Cu3 La1 Se3 (No. 162) | DFT-HSE06 | cell volume per atom: 21.6 Å³ per atom
Co2Ga3 (P-3m1) | DFT-r2SCAN | cell volume per atom: 13.5 Å³ per atom
In6 Pd1 Sn2 (No. 5) | r²SCAN+rVV10 | cell volume per atom: 25.3 Å³ per atom
pyrochlore lutetium dititanate | DFT-r2SCAN | cell volume per atom: 11.4 Å³ per atom
Sc6Te2Se (C2/m) | DFT-r2SCAN | cell volume per atom: 22.8 Å³ per atom
D022 niobium trialuminide | DFT-r2SCAN | cell volume per atom: 15.7 Å³ per atom
Mg5Se4S (I-4m2) | HSEsol | cell volume per atom: 25.1 Å³ per atom
Ag1 F1 Hg1 S1 (No. 51) | DFT-r2SCAN | cell volume per atom: 20.2 Å³ per atom
NiAs-type TiSb (P63/mmc) | DFT-r2SCAN | cell volume per atom: 22.1 Å³ per atom; vs observed: volume = 22.91 Å³/atom (diffraction)
Na2ZnSiO4 (sodium zinc orthosilicate) (No. 7) | r²SCAN+rVV10 | cell volume per atom: 12.3 Å³ per atom; vs observed: volume = 12.51 Å³/atom (diffraction)
BaZn2O3 (Immm) | r²SCANh | cell volume per atom: 13.2 Å³ per atom
Ir1 Te1 Y4 (No. 62) | DFT-r2SCAN | cell volume per atom: 26.7 Å³ per atom